Task: estimate the r²SCAN result for Nb4C2PS (P-6m2, no. 187).
Answer: resistivity from phonons at 300 K (in the basal plane) 28.05 μΩ cm, resistivity from phonons at 300 K (along c) 52.72 μΩ cm, electron-phonon coupling constant λ 0.669 and electrons' mean free path at 300 K 4.425 nm

Q: What does GGA-PBEsol give for ordered TiSb0.5P0.5 (P63/mmc, no. 194) (on the lattice of Zr2SbP) (remark: doubtful)?
A: The resistivity from phonons at 300 K (in the basal plane) is 59.08 μΩ cm, the resistivity from phonons at 300 K (along c) is 49.51 μΩ cm, the electron-phonon coupling constant λ is 0.162 and the electrons' mean free path at 300 K is 7.536 nm.

Task: estimate the r²SCAN result for intermetallic TiMo5 (P4/mmm, no. 123).
Answer: resistivity from phonons at 300 K (in the basal plane) 5.505 μΩ cm, resistivity from phonons at 300 K (along c) 7.249 μΩ cm, electron-phonon coupling constant λ 0.237 and electrons' mean free path at 300 K 16.38 nm

Q: What does r²SCAN give for rutile-type iridium oxide (-1.5% uniaxial strain along [001])?
A: The resistivity from phonons at 300 K (in the basal plane) is 7.378 μΩ cm, the resistivity from phonons at 300 K (along c) is 13.02 μΩ cm, the electron-phonon coupling constant λ is 0.170 and the electrons' mean free path at 300 K is 15.16 nm.
In the lab, unstrained IrO2 (rutile, P42/mnm) shows a resistivity of 28 μΩ cm (single crystal, in the basal plane, 300 K, resistivity) and a resistivity of 49 μΩ cm (single crystal, along c, 300 K, resistivity).